When Ta3VO10 (tantalum vanadium oxide) (No. 6) ((001)-plane biaxial strain: +1.5%) is calculated with r²SCAN, the a is 3.951 angstrom, the unit cell dimension b is 3.847 angstrom, the unit-cell edge length c is 12.57 angstrom, the ρ is 6.550 g/cm³, the average nearest-neighbour interatomic distance is 1.843 angstrom and the shortest center-to-vertex distance in the O coordination polyhedron is 1.599 angstrom.

When Ti2CdN2 (titanium cadmium nitride) (No. 99) (external pressure of 10 GPa) is calculated with MACE-MPA-0 (machine-learned potential), the mean atomic volume is 15.5 Å3/atom.

When Al5P4As (I-4) (-3% biaxial strain in the (001) plane) is calculated with GFN1-xTB (tight binding), the total energy per atom referenced to zero strain is 12.89 meV atom⁻¹ and the average in-plane normal stress (+ tensile, − compressive) is -3.348 GPa.

We ran PET-OMat-S (machine-learned potential) on Fe3CoB4 (C2221) and found that its arithmetic mean of the Voigt and Reuss shear moduli is 133.5 GPa, its Hill Young's modulus EH is 341.1 GPa, its highest Γ-point phonon frequency of the simulation cell is 736.9 cm-1, its total energy with respect to the Imm2-ordered phase is 7.079 meV atom⁻¹, its Voigt-Reuss-Hill Poisson ratio ν_VRH is 0.277 and its speed of sound (longitudinal, polycrystalline) is 7.841 km s⁻¹.

When Pt3Ni12Al (P4/mmm) is calculated with GGA-PBE, the maximum spin magnetic moment on a single atom is 0.760 Bohr magnetons.

As measured, GaN (F-43m) has a C11 of 285 GPa (4.7 K, picosecond acoustics). As measured, GaN (F-43m) has a Young's modulus of 293 GPa (film, Berkovich nanoindentation), a C12 of 149 GPa (film, 515 nm, 295 K, surface Brillouin scattering) and a C44 of 157.7 GPa (film, 515 nm, 295 K, surface Brillouin scattering). As measured, GaN (hexagonal, P63mc) has a shear modulus of 121 GPa (Voigt average of measured single-crystal stiffnesses). When zinc-blende GaN (F-43m) is calculated with GFN1-xTB (tight binding), the arithmetic mean of the Voigt and Reuss shear moduli is 54.43 GPa, the Hill Young's modulus EH is 137.6 GPa, the elastic stiffness coefficient c11 is 147.3 GPa, the elastic stiffness coefficient c12 is 72.23 GPa and the elastic stiffness coefficient c44 is 69.85 GPa.

When CdHgSeTe (No. 160) (-0.5% axial strain in the [0001] direction) is calculated with GGA-PBEsol, the a is 4.479 angstrom, the unit-cell edge length c is 21.73 angstrom, the ρ is 6.856 g/cm³, the average nearest-neighbour interatomic distance is 2.684 angstrom, the shortest center-to-vertex distance in the Se coordination polyhedron is 2.627 angstrom and the longest Se bond length in the first coordination shell is 2.706 angstrom.

When KCeHf2O6 (potassium cerium hafnium oxide) (No. 38) (external pressure of 15 GPa) is calculated with MACE-MPA-0 (machine-learned potential), the mean atomic volume is 12.9 Å3/atom.

We ran r²SCAN on LuNi2Si2 (lutetium nickel silicide) (No. 139) ((001)-plane biaxial strain: -2%) and found that its electronic density of states near the Fermi level (within about 0.2 eV) is 0.638 states/eV per atom, its total energy per atom referenced to zero strain is 8.574 meV atom⁻¹ and its average in-plane normal stress (+ tensile, − compressive) is -4.487 GPa.

When fluorite-type purple plague is calculated with optB88-vdW, the lowest ω_opt(Γ) (< 0 if imaginary) is 207.8 cm-1.

We ran WC on SnPtS4 (P3m1) (+1.6% biaxial strain in the (0001) plane) and found that its calculated minimum direct energy gap is 1.296 eV.

Measurements on ZrO2 (Fm-3m) find a Young's modulus of 210 GPa (cubic), a C11 of 410 GPa (cubic, single crystal), a C12 of 110 GPa (cubic, single crystal) and a C44 of 60 GPa (cubic, single crystal). Measurements on ZrO2 (monoclinic, P21/c) find a shear modulus of 96.5 GPa. We ran GGA-PBEsol on cubic zirconia and found that its arithmetic mean of the Voigt and Reuss shear moduli is 110.3 GPa, its Hill Young's modulus EH is 289.1 GPa, its elastic stiffness coefficient c11 is 548.9 GPa, its elastic stiffness coefficient c12 is 107.2 GPa and its elastic stiffness coefficient c44 is 66.52 GPa.

We ran GGA-PBEsol on In2GaAl3N6 (indium gallium aluminum nitride) (No. 8) ((001)-plane biaxial strain: +1.5%) and found that its longest N bond length in the first coordination shell is 2.171 angstrom and its relative change in the (001) interplanar spacing is -1.256 %.

When intermetallic Mn2PtPd5 (No. 123) ((110)-plane biaxial strain: +1.6%) is calculated with GGA-PBEsol, the calculated VBM–CBM gap is 0.00 eV.

We ran GGA-PBEsol on SrPbTi2O6 (strontium lead titanium oxide) (No. 25) (remark: doubtful) and found that its electron effective mass m* is 0.67 m₀.

When MgCuNCl (No. 119) is calculated with r²SCAN, the electronic density of states near the Fermi level (within about 0.2 eV) is 0.642 states/eV per atom.

We ran WC on gamma-Fe2SiO4 (Fd-3m) and found that its magnetic moment per atom is 1.14 μB/atom.

When C15 LuFe2 (nonmagnetic calculation) is calculated with GGA-PBE, the electronic density of states near the Fermi level (within about 0.2 eV) is 2.124 states/eV per atom and the energy difference E − E(FM start) is 233.4 meV per Fe atom.

Measurements on unstrained SiZrO4 (zircon, tetragonal, I41/amd) find a highest zone-centre phonon of 1008 cm⁻¹ (Raman spectroscopy). We ran rigid-ion Morse (force field) on SiZrO4 (No. 119) ((001)-plane biaxial strain: -1.2%) (remark: doubtful: it relaxed to a cell whose proportions differ from the given one's by over 8%; without LO-TO splitting) and found that its highest phonon wavenumber at q = 0 (without LO–TO splitting) is 1037 cm-1.

We ran GGA-PBEsol on TaSbO5 (No. 10) and found that its bulk modulus K is 149 GPa.

We ran GGA-PBEsol on indium germanate (In2Ge2O7) (No. 227) ((001)-plane biaxial strain: +1.2%) (remark: doubtful) and found that its hole effective mass (harmonic mean over directions) is 1.726 m₀.

When Cu2Ga2HfSnO8 (Imm2) is calculated with r²SCAN, the ρ is 7.088 g/cm³, the average nearest-neighbour interatomic distance is 2.004 angstrom, the a is 5.953 angstrom, the unit cell dimension b is 6.054 angstrom, the unit-cell edge length c is 8.993 angstrom and the mean Ga-site bond distance (CN = 6) is 2.020 angstrom.

When Sr2In3As3 (strontium indium arsenide) (No. 99) is calculated with PET-OMat-S (machine-learned potential), the arithmetic mean of the Voigt and Reuss shear moduli is 13.41 GPa, the Hill Young's modulus EH is 34.42 GPa, the elastic stiffness coefficient c11 is 48.53 GPa, the elastic stiffness coefficient c12 is 19.44 GPa, the elastic stiffness coefficient c13 is 18.39 GPa and the elastic stiffness coefficient c33 is 33.08 GPa.

When WNbO4 (tungsten niobium oxide) (No. 65) (external pressure of 4 GPa) is calculated with GGA-PBE, the electronic density of states near the Fermi level (within about 0.2 eV) is 0.510 states/eV per atom.

When intermetallic NbRu (No. 187) (at the lattice parameters of MoRu) is calculated with GGA-PBEsol (remark: without LO-TO splitting), the highest phonon wavenumber at q = 0 (without LO–TO splitting) is 242 cm-1.

When lanthanum scandate (LaScO3) (No. 156) is calculated with GGA-PBEsol, the hole effective mass (harmonic mean over directions) is 2.012 m₀.

We ran GGA-PBE on In2NAs (No. 31) ((001)-plane biaxial strain: +2.4%) and found that its lowest ω_opt(Γ) (< 0 if imaginary) is 42.06 cm-1.

When HZO (HfZrO4) (No. 59) is calculated with GGA-PBEsol, the calculated minimum direct energy gap is 4.141 eV.

We ran SevenNet-0 (machine-learned potential) on Ga3SbAs2 (No. 156) and found that its elastic stiffness coefficient c44 is 15.38 GPa, its Voigt-Reuss-Hill Poisson ratio ν_VRH is 0.324, its Vickers hardness predicted by an empirical model is 2.823 GPa, its speed of sound (longitudinal, polycrystalline) is 3.721 km s⁻¹, its isotropic aggregate VS is 1.899 km s⁻¹ and its Debye temperature derived from elastic moduli is 214.8 K.

We ran DFT-LDA on Mn2BiBr (manganese bismuth bromide) (No. 156) and found that its mean atomic volume is 21.0 Å3/atom.

Measurements on Se (P3121) find a volume of 26.10 Å³/atom (diffraction). When selenium (Se) (No. 152) is calculated with DFT-LDA, the mean atomic volume is 23.0 Å3/atom.

We ran RPBE on Hf6CN3 (No. 6) (remark: doubtful: it includes the strain energy of another functional's geometry) and found that its formation energy is -1.16 eV atom⁻¹.